First-principles data

At the PET-OMAD-S (machine-learned potential) level, Li₂TaNbO₆ (R3, rhombohedral) (under uniaxial strain of +1% in the [0001] direction) shows a volume of 10.5 Å³ per atom. At the PBE+U level, CsK₂Fe₂O₄ (Cmcm, orthorhombic) shows a volume of 19.4 Å³ per atom. At the GGA-PBEsol level, Pt (Im-3m) shows a volume of 15.2 Å³ per atom. As measured, Pt (Fm-3m) has a volume of 15.09 Å³/atom (diffraction). At the PET-OMat-S (machine-learned potential) level, Ba₂Pt₅Pd₅ (Cmmm, orthorhombic) (-2.25% biaxial strain parallel to (001)) shows a volume of 19.2 Å³ per atom.